Computed values

formula; space group; case; method; remark; average volume per atom [Å3/atom]; expt.
B2Al3P2As3; R3m; -; rSCAN; -; 18; -
Mg5ZnSe6; Cm; -; WC; -; 26; -
Sn2Pb3GeTe6; P1; -; PBEsol; -; 31; -
orthorhombic Cs2Rb6TeSe3; Fmm2, orthorhombic; -; r2SCAN; -; 47; -
HfZr3Ti2N6; P-3m1; -; PET-OMat-S (machine-learned potential); -; 11; -
PdGeS4; P2/m; at 2 GPa; vdW-DF-C09; -; 18; -
tetragonal B2NP; P-4m2, tetragonal; -2% uniaxial strain along [001]; r2SCAN; -; 9; -
monoclinic MoZr2N; C2/m, monoclinic; -; r2SCAN+D3(BJ)-ATM; -; 17; -
GaAl2N3; Imm2; at 6 GPa; PBEsol; -; 10; -
paramontroseite VO2; -; -; BEEF-vdW; -; 11; volume = 11.21 Å³/atom (diffraction)
TiV2Co6Sn3; Immm; -; r2SCAN; -; 14; -
ScSi2; Cmcm; -; LDA; -; 16; ScSi2 (P6/mmm): volume = 15.02 Å³/atom (diffraction)
tetragonal FeBe3; P4/mmm, tetragonal; -; PBEsol; not the ground state; 8; -
Cd2Mg5Te7; R3m; -; MACE-MPA-0 (machine-learned potential); -; 35; -
tetragonal YAgAu2; I4/mmm, tetragonal; -; PBEsol; -; 20; -
trigonal TiMo5; P-3m1, trigonal; -; AM05; -; 15; -
trigonal ZrNiCuAl; P-3m1, trigonal; -; BEEF-vdW; -; 15; -
cubic LiMoOsAl; F-43m, cubic; -; LDA; -; 13; -
orthorhombic MgCd2S3; Immm, orthorhombic; -; PET-OMat-S (machine-learned potential); -; 20; -
cubic Fe3PdC; Pm-3m, cubic; -; MS-PBEl; -; 11; -
orthorhombic HfTa2W3; Cmm2, orthorhombic; -; PBEsol; -; 17; -
cubic Ta3Ni; Pm-3n, cubic; -; r2SCAN; -; 16; -
rhombohedral CsNa2BiBr6; R3, rhombohedral; -2.4% biaxial strain in the (0001) plane; PBEsol; -; 34; -
trigonal MgZn5O6; P-3m1, trigonal; -; HSEsol; -; 9; -